formula  space group  measured  method  result
Pb2SnS2Cl2  C2/m  -  r2SCAN+rVV10  theoretical smallest direct gap 1.43 eV; theoretical E_gap with SO coupling 1.17 eV
InNbTeO5(TeO3)  Pca2_1  -  HSE06  theoretical smallest direct gap 3.97 eV; theoretical E_gap with SO coupling 3.96 eV; theoretical minimum direct band gap with spin-orbit coupling 3.96 eV
Ba3TeO4Br2  Amm2  -  r2SCAN+rVV10  theoretical smallest direct gap 3.89 eV; theoretical E_gap with SO coupling 3.65 eV
K2AsHF6  P1  -  HSE06  theoretical smallest direct gap 6.55 eV; theoretical E_gap with SO coupling 6.49 eV
Cu3(SeO3)2Br2  C2/m  -  HSE06  theoretical smallest direct gap 2.83 eV
Rb3Ac2InO6  C2/m  -  HSE06  theoretical smallest direct gap 3.66 eV; theoretical E_gap with SO coupling 3.44 eV; theoretical minimum direct band gap with spin-orbit coupling 3.45 eV
Mg2Zn3SeS4  I-4m2  -  HSE06  theoretical smallest direct gap 3.53 eV; theoretical E_gap with SO coupling 3.50 eV
CaMnO3  Pnma  optical gap = 1.55 eV (at room temperature, from the onset of optical conductivity), band gap = 1.55 eV (onset of optical conductivity)  GW (G0W0@r2SCAN)  theoretical smallest direct gap 2.27 eV; theoretical E_gap with SO coupling 2.27 eV; Z_VBM 0.69; quasiparticle residue at the bottom of the conduction band 0.69